Computed values

When In2Ga2PSb3 (space group P3m1) (-1.6% uniaxial strain along [0001]) is calculated with PET-OMAD-S (machine-learned potential) (remark: without LO-TO splitting), the highest optical phonon frequency at Γ is 307 cm^-1.

When Pt3Ba (space group R-3m) (-4.5% [11-20] uniaxial strain, lateral dimensions fixed) is calculated with r²SCAN (remark: without LO-TO splitting), the highest optical phonon frequency at Γ is 208 cm^-1.

We ran rVV10 on Bi4Se4I3Cl (space group Cm) (remark: without LO-TO splitting) and found that its highest optical phonon frequency at Γ is 177 cm^-1.

We ran PBEsol on Bi4Sn2ZnHg (space group I-4) (remark: without LO-TO splitting) and found that its highest optical phonon frequency at Γ is 159 cm^-1.

We ran EAM (force field) on Ag4PtPd4 (space group I4/mmm) (uniaxial strain ∥ [001]: +1%) (remark: without LO-TO splitting) and found that its highest optical phonon frequency at Γ is 178 cm^-1.

When orthorhombic ScLaO3 (space group Pnma) (+1.6% isotropic strain within the (001) plane) is calculated with PBEsol (remark: without LO-TO splitting), the highest optical phonon frequency at Γ is 640 cm^-1.

Experimentally, unstrained HfO2 (P21/c) has a highest zone-centre phonon of 773 cm⁻¹ (Raman scattering). We ran PBEsol on HfO2 (space group Pca21) (+1% uniaxial strain along [100]) (remark: without LO-TO splitting) and found that its highest optical phonon frequency at Γ is 724 cm^-1.

We ran HSE06+D3(BJ) on Zr2SiAsTe2 (space group P-4m2) (+2.25% biaxial strain in the (001) plane, other dimensions held) (remark: without LO-TO splitting) and found that its highest optical phonon frequency at Γ is 351 cm^-1.